Computed values

Calculations on PtAgCuAl intermetallic (space group Pmmm, no. 47) with SCAN (remark: doubtful: it includes the strain energy of another functional's geometry) yield a formation energy of -0.46 eV per atom. Calculations on SnO2 (space group C2221) with PBE yield a density of 3.546 g/cm³, a mean distance to the nearest neighbour of 1.951 Å, a lattice constant a of 5.743 Å, a lattice constant b of 10.05 Å, a lattice constant c of 9.785 Å and a mean distance from the Sn site to its 4 nearest neighbours of 1.960 Å. Experimentally, SnO2 (cassiterite, P42/mnm) has a density of 6.993 g/cm³. With PBEsol, we obtain for HfZrNbN3 (hafnium zirconium niobium nitride) (space group I4mm, no. 107) (+1% biaxial strain in the (110) plane) a volume of 11.4 Å³ per atom. Calculations on ZrAu2 intermetallic (space group I4/mmm, no. 139) (on the lattice of TiAu2) with PBEsol yield a density of states within about 0.2 eV of the Fermi level of 0.464 states/eV per atom and a mean Fermi velocity of 2.566 10⁵ m/s. Calculations on Ti2CrPt (space group Fm-3m) with PBEsol yield a volume of 14.2 Å³ per atom. With PBE, we obtain for Ni3Pd intermetallic (space group Cmmm, no. 65) (at 8 GPa) a magnetic moment of 0.52 μB per atom. In the lab, Ni0.75Pd0.25 (alloy, Fm-3m) at ambient pressure shows a saturation moment per atom of 0.59 μB. With PBE, we obtain for Cr2MnAs3 (space group P-3m1) a density of states within about 0.4 eV of the Fermi level of 0.687 states/eV per atom, a spin polarisation near the Fermi level of 8.09 % and a largest spin moment on one atom of 2.516 μB. Calculations on Ta2O5 (tantalum oxide) (space group I4/mmm, no. 139) (at 6 GPa) with PBEsol yield a lattice constant a of 5.225 Å, a lattice constant c of 9.315 Å, a density of 5.770 g/cm³, a mean distance to the nearest neighbour of 1.885 Å, a shortest distance from O to its first shell of neighbours of 1.857 Å and a longest distance from O to its first shell of neighbours of 1.907 Å. Experiment gives Ta2O5 (phase not stated) at ambient pressure a density of 8.2 g/cm³ (given as specific gravity). Calculations on anatase TiO2 (space group I4_1/amd, no. 141) (-3% biaxial strain in the (110) plane) with LDA yield an electron effective mass of 0.52 electron masses. Experiment gives unstrained TiO2 (anatase, I41/amd) an electron mass of 1 m_e (smallest effective mass, slightly oxygen-deficient). With CHGNet 0.3.0 (machine-learned potential), we obtain for KRuSn2O6 (potassium ruthenium tin oxide) (space group P4/mmm, no. 123) (remark: without LO-TO splitting) a highest zone-center phonon of 849 cm⁻¹. Calculations on V3InN4 (vanadium indium nitride) (space group Pm-3m, no. 221) with r²SCAN (remark: not the ground state; doubtful) yield a formation energy of -0.63 eV per atom. Calculations on ScPb2TaO6 (scandium lead tantalum oxide) (space group P4/mmm, no. 123) (started as Pmmm) with PBE (remark: doubtful: it includes the strain energy of another functional's geometry) yield an energy relative to the P4/mmm structure of -0.02 meV/atom. With MACE-MPA-0 (machine-learned potential), we obtain for BaCaLuAsO6 (space group F-43m) a volume of 13.1 Å³ per atom. Calculations on WTeCrMoSe12 (space group P4, no. 75) with PBEsol yield a density of 4.928 g/cm³, a mean distance to the nearest neighbour of 2.322 Å, a lattice constant a of 6.147 Å, a lattice constant c of 12.55 Å and a mean distance from the Se site to its first shell of neighbours of 2.526 Å. Calculations on BaSrMg4 intermetallic (space group P6_3mc, no. 186) with PET-OMat-S (machine-learned potential) (remark: without LO-TO splitting) yield a highest zone-center phonon of 212 cm⁻¹. Calculations on L12 Pt3Ni (space group Pm-3m, no. 221) with PBEsol (remark: not the ground state; doubtful) yield a magnetic moment of 0.32 μB per atom.